First-principles data

| compound | symmetry | case | method | result | observed |
|---|---|---|---|---|---|
| rock-salt strontia | Fm-3m | at 9 GPa | DFT-PBEsol | shear modulus (Hill average) 69.57 GPa; Young's modulus (Hill average) 177.8 GPa; elastic constant C11 274.2 GPa; elastic constant C12 62.92 GPa; elastic constant C44 52.26 GPa | SrO (Fm-3m) at ambient pressure: C44 55.6 GPa (298 K); SrO (NaCl type, Fm-3m) at ambient pressure: C11 173 GPa (single crystal, 298 K, adiabatic), C12 45 GPa (single crystal, 298 K, adiabatic); SrO (cubic, Fm-3m) at ambient pressure: shear modulus 59 GPa (293 K, polycrystal average from single-crystal data), Young's modulus 143 GPa (polycrystal, 293 K) |
| 4H-ZnS | P63mc | started as P63mc | PET-OMAD-S (machine-learned potential) | shear modulus (Hill average) 34.27 GPa; Young's modulus (Hill average) 89.37 GPa; energy relative to the zinc blende structure 1.04 meV/atom; Poisson's ratio (Hill average) 0.304; longitudinal speed of sound in a polycrystal 5.377 km/s; transverse speed of sound in a polycrystal 2.854 km/s | ZnS (F-43m): Young's modulus 74.5 GPa (Cleartran grade); ZnS (cubic, F-43m): shear modulus 33 GPa (polycrystal, 293 K, isotropic average from single-crystal data); ZnS (sphalerite, F-43m): Poisson's ratio 0.31, longitudinal speed of sound 5.36 km/s, transverse speed of sound 2.56 km/s |
| NbSiC2 | P-4m2 | - | SevenNet-0 (machine-learned potential) | shear modulus (Hill average) 49.91 GPa; Young's modulus (Hill average) 135.7 GPa; elastic constant C11 277.9 GPa; elastic constant C12 80.04 GPa; elastic constant C13 135.6 GPa; elastic constant C33 196.3 GPa | - |
| tetragonal germania | - | (001)-plane biaxial strain: -1.2% | DFT-PBEsol | shear modulus (Hill average) 135.3 GPa; Young's modulus (Hill average) 344.3 GPa; elastic constant C11 320.6 GPa; elastic constant C12 206.8 GPa; elastic constant C13 182.3 GPa | unstrained GeO2 (P42/mnm): C11 337.2 GPa (single crystal, ultrasonics), C12 188.2 GPa (single crystal, ultrasonics), C13 187.4 GPa (single crystal, ultrasonics); unstrained GeO2 (rutile structure, P42/mnm): shear modulus 150.8 GPa (298 K, isotropic average); unstrained GeO2 (tetragonal, P42/mnm): Young's modulus 378 GPa |
| ordered HgTe0.25S0.75 | P-43m | - | PET-OMAD-S (machine-learned potential) | shear modulus (Hill average) 13.99 GPa; Young's modulus (Hill average) 38.53 GPa; highest zone-centre vibration of the computed cell 246.8 cm⁻¹; energy of mixing from HgTe and HgS in the F-43m structure 22.64 meV/atom; Poisson's ratio (Hill average) 0.377; longitudinal speed of sound in a polycrystal 3.028 km/s | - |
| LiH | Fm-3m | - | PET-OMAD-S (machine-learned potential) | shear modulus (Hill average) 37.60 GPa; Young's modulus (Hill average) 84.45 GPa; elastic constant C11 87.02 GPa; elastic constant C12 12.49 GPa; elastic constant C44 37.83 GPa; highest zone-centre vibration of the computed cell 986.3 cm⁻¹ | shear modulus 36.5 GPa (polycrystal, 298 K, 7Li isotope, Voigt average of single-crystal constants, ultrasound), Young's modulus 77.6 GPa (powder, ultrasonic pulse-echo), C11 63.6 GPa (single crystal, ultrasonic sound velocity), C12 14.85 GPa (single crystal, 298 K, natural Li isotopes, adiabatic), C44 46.2 GPa (NaCl type, single crystal, 298 K, 7Li isotope, ultrasonic) |
| 2H-silicon carbide | P6_3mc | (11-20)-plane biaxial strain: +0.8% | DFT-PBEsol | shear modulus (Hill average) 182.6 GPa; Young's modulus (Hill average) 425.3 GPa; energy relative to the unstrained cell 2.133 meV/atom; mean in-plane stress, positive in tension 4.340 GPa; Poisson's ratio (Hill average) 0.165 | unstrained SiC (alpha, P63mc): Poisson's ratio 0.14 (ceramic, 298 K, hot-pressed); unstrained SiC (phase not stated): shear modulus 170 GPa (polycrystal, 298 K), Young's modulus 400 GPa (whisker) |
| ordered Mg0.5Zn0.5Ag | Fm-3m | - | PET-OMAD-S (machine-learned potential) | shear modulus (Hill average) 24.98 GPa; Young's modulus (Hill average) 68.31 GPa; elastic constant C11 94.32 GPa; elastic constant C12 81.58 GPa; elastic constant C44 56.32 GPa; Poisson's ratio (Hill average) 0.367 | - |
| B3 beryllium selenide | - | - | PET-OMAD-S (machine-learned potential) | shear modulus (Hill average) 51.32 GPa; Young's modulus (Hill average) 125.6 GPa; elastic constant C11 124.0 GPa; elastic constant C12 51.49 GPa; elastic constant C44 64.80 GPa; Poisson's ratio (Hill average) 0.223 | - |
| Zn2HgSeTe2 | I-4m2 | - | PET-OMAD-S (machine-learned potential) | shear modulus (Hill average) 20.01 GPa; Young's modulus (Hill average) 52.96 GPa; elastic constant C11 80.73 GPa; elastic constant C12 26.48 GPa; elastic constant C13 41.88 GPa; elastic constant C33 67.13 GPa | - |
| ordered Sc0.5Al0.5N | P3m1 | (0001)-plane biaxial strain: -1.5% | DFT-PBEsol | shear modulus (Hill average) 64.02 GPa; Young's modulus (Hill average) 171.1 GPa; elastic constant C11 281.6 GPa; elastic constant C12 130.4 GPa; elastic constant C13 134.0 GPa | - |
| SnGeSi4 | I-4m2 | - | DFT-PBEsol | shear modulus (Hill average) 50.28 GPa; Young's modulus (Hill average) 124.0 GPa; elastic constant C11 152.5 GPa; elastic constant C12 27.52 GPa; elastic constant C13 52.20 GPa | - |
| In3NP2 | P3m1 | - | DFT-PBEsol | shear modulus (Hill average) 31.00 GPa; Young's modulus (Hill average) 82.02 GPa; elastic constant C11 120.0 GPa; elastic constant C12 53.90 GPa; elastic constant C13 49.45 GPa; elastic constant C33 150.9 GPa | - |
| Fe4V3NbSb4 | P-43m | - | PET-OMAD-S (machine-learned potential) | shear modulus (Hill average) 43.60 GPa; Young's modulus (Hill average) 119.9 GPa; highest zone-centre vibration of the computed cell 326.6 cm⁻¹; energy of mixing from NbFeSb and VFeSb in the F-43m structure 8.775 meV/atom; Poisson's ratio (Hill average) 0.375; longitudinal speed of sound in a polycrystal 5.140 km/s | - |
| half-Heusler SnCoV | - | - | PET-OMat-S (machine-learned potential) | shear modulus (Hill average) 45.58 GPa; Young's modulus (Hill average) 123.2 GPa; elastic constant C11 241.2 GPa; elastic constant C12 86.49 GPa; elastic constant C44 31.51 GPa; Poisson's ratio (Hill average) 0.351 | - |
| pyrite-type palladium diantimonide | - | - | PET-OMAD-S (machine-learned potential) | shear modulus (Hill average) 34.15 GPa; Young's modulus (Hill average) 91.48 GPa; elastic constant C11 149.3 GPa; elastic constant C12 67.66 GPa; elastic constant C44 30.30 GPa; Poisson's ratio (Hill average) 0.339 | - |
| AlTi3Ge | Pm-3m | - | PET-OMAD-S (machine-learned potential) | shear modulus (Hill average) 33.83 GPa; Young's modulus (Hill average) 90.45 GPa; elastic constant C11 251.4 GPa; elastic constant C12 12.76 GPa; elastic constant C44 9.12 GPa; Poisson's ratio (Hill average) 0.337 | - |
| AlGa2PN2 | I-4m2 | - | PET-OMat-S (machine-learned potential) | shear modulus (Hill average) 70.06 GPa; Young's modulus (Hill average) 177.7 GPa; elastic constant C11 244.2 GPa; elastic constant C12 51.01 GPa; elastic constant C13 98.41 GPa; elastic constant C33 169.5 GPa | - |
| RbBiS2 | R-3m | - | DFT-PBEsol | shear modulus (Hill average) 23.63 GPa; Young's modulus (Hill average) 59.60 GPa; elastic constant C11 76.27 GPa; elastic constant C12 21.48 GPa; elastic constant C13 27.45 GPa | - |
| rock-salt CsCl | Fm-3m | - | PET-OMAD-S (machine-learned potential) | shear modulus (Hill average) 6.56 GPa; Young's modulus (Hill average) 17.12 GPa; elastic constant C11 33.11 GPa; elastic constant C12 5.30 GPa; elastic constant C44 3.76 GPa; Poisson's ratio (Hill average) 0.304 | CsCl (CsCl structure, Pm-3m): shear modulus 9.91 GPa (polycrystal, 298 K, Voigt-Reuss-Hill average of single-crystal constants, from single-crystal elastic constants); CsCl (cubic, Pm-3m): Young's modulus 25 GPa (293 K, polycrystal average from single-crystal data), Poisson's ratio 0.27 (polycrystal, 293 K) |
| antifluorite disodium oxide | - | - | DFT (LDA) | shear modulus (Hill average) 36.18 GPa; Young's modulus (Hill average) 89.74 GPa; elastic constant C11 120.4 GPa; elastic constant C12 26.10 GPa; elastic constant C44 30.28 GPa | - |
| rock-salt silver(I) bromide | Fm-3m | - | DFT-PBE | shear modulus (Hill average) 8.60 GPa; Young's modulus (Hill average) 24.04 GPa; elastic constant C11 53.02 GPa; elastic constant C12 31.96 GPa; elastic constant C44 7.51 GPa; highest zone-centre vibration of the computed cell 116.1 cm⁻¹ | shear modulus 8.78 GPa (rock salt, single crystal, 300 K, Hill average of measured single-crystal constants, ultrasonic pulse), Young's modulus 25.3 GPa, C11 56.2 GPa (rock salt, single crystal), C12 32.7 GPa (NaCl type, single crystal, 300 K, adiabatic), C44 7.2 GPa (rock-salt, single crystal, 300 K) |
| AgCs2AsBr6 | Fm-3m | - | DFT-PBEsol | shear modulus (Hill average) 12.18 GPa; Young's modulus (Hill average) 32.16 GPa; elastic constant C11 50.63 GPa; elastic constant C12 19.31 GPa; elastic constant C44 10.29 GPa | - |
| rock-salt KCl | Fm-3m | - | DFT-PBEsol | shear modulus (Hill average) 10.16 GPa; Young's modulus (Hill average) 25.90 GPa; elastic constant C11 45.13 GPa; elastic constant C12 6.14 GPa; elastic constant C44 6.36 GPa | shear modulus 9.44 GPa (rock salt, 295 K, Hill average from single-crystal elastic constants, ultrasonic pulse), Young's modulus 24.25 GPa (NaCl structure, polycrystal, 298 K, Voigt-Reuss-Hill average of single-crystal constants, from single-crystal elastic constants), C11 40.78 GPa (NaCl structure, single crystal, 298 K, adiabatic, ultrasonic), C12 7.04 GPa (single crystal, 298 K, adiabatic), C44 6.35 GPa (single crystal, 300 K) |